{"compound": "LaAuGe", "space_group": "P63mc", "method": "DFT-PBE", "atomic volume [Å^3/atom]": 24, "experimental value": "volume = 23.45 Å³/atom (diffraction)"}
{"compound": "K2BrCl", "space_group": "Cmc21", "method": "HSEsol", "ΔEf [eV atom⁻¹]": -2.0}
{"compound": "Mg2CoH7", "space_group": "Fm-3m", "method": "DFT (r2SCAN)", "ΔEf [eV atom⁻¹]": -0.1}
{"compound": "GdFeNi5Si4", "space_group": "Amm2", "method": "DFT (r2SCAN)", "ΔEf [eV atom⁻¹]": -0.6}